OsO$_2$ (osmium dioxide) (space group P4$_2$/mnm) (+1% (001) biaxial strain) was studied in PBEsol, where its average DOS within approximately ±0.2 eV of the Fermi level equals 0.510 states/eV per atom, its ħω_p (directional average) equals 3.405 eV, its Drude plasma frequency for light polarized in the basal plane equals 3.413 eV, its c-axis unscreened plasma energy equals 3.389 eV, its orientation-averaged ρλ product equals 14.68 10⁻¹⁶ Ω m² and its resistivity–mean free path product in the basal plane equals 14.70 10⁻¹⁶ Ω m².
Within PBEsol, CuRu$_3$ intermetallic (space group P-6m2) (lattice parameters set to MoRu$_3$ values) is found to have an average nearest-neighbor distance of 2.641 angstrom and a mean bond length between the Cu site and its 12 nearest neighbours of 2.723 angstrom.
Within r2SCAN+D3(BJ), rock-salt strontium selenide (space group Fm-3m) (-2.4% uniaxial deformation along [110], cell otherwise fixed) is found to have a theoretical minimum vertical band gap of 3.099 eV. In the lab, unstrained SrSe (NaCl structure, Fm-3m) shows a smallest direct gap of 4.47 eV (2 K, at X).
NbCuRhAl intermetallic (space group P4mm) was studied in PBEsol, where its C$_{13}$ equals 148.1 GPa, its C$_{33}$ equals 257.0 GPa, its C$_{44}$ equals 130.8 GPa, its ħω_p (directional average) equals 5.035 eV, its Drude plasma frequency for light polarized in the basal plane equals 5.474 eV and its c-axis unscreened plasma energy equals 4.016 eV.
Within PBEsol, fcc titanium (+0.8% (111) biaxial strain) is found to have a phonon-limited basal-plane resistivity at 300 K of 36.88 μΩ·cm, a phonon-limited resistivity along the c axis at 300 K of 37.45 μΩ·cm, an electron-phonon coupling constant λ of 1.177 and a mean free path l$_e$ of conduction electrons at 300 K of 1.609 nm. As measured, unstrained Ti (P63/mmc) has a resistivity of 45.35 μΩ cm (single crystal, in the basal plane, 273 K) and an electron–phonon coupling constant of 0.38 (empirical, from tunnelling, Tc and specific heat). As measured, unstrained Ti (hexagonal, P63/mmc) has a resistivity of 48 μΩ cm (single crystal, along c, 298 K).
Within PW91, zinc-blende GaAs (space group F-43m) is found to have a theoretical minimum vertical band gap of 0.425 eV. When GaAs (F-43m) is measured, the band gap is 1.43 eV (zincblende).
Within PBE, rock-salt LaSe (space group Fm-3m) is found to have a bulk modulus K of 73 GPa. In experiments on it, the bulk modulus is 74 GPa (powder, synchrotron X-ray diffraction in a diamond anvil cell).
InCu$_2$Sn intermetallic (space group P-6m2) was studied in PBEsol, where its room-temperature resistivity equals 6 μΩ·cm.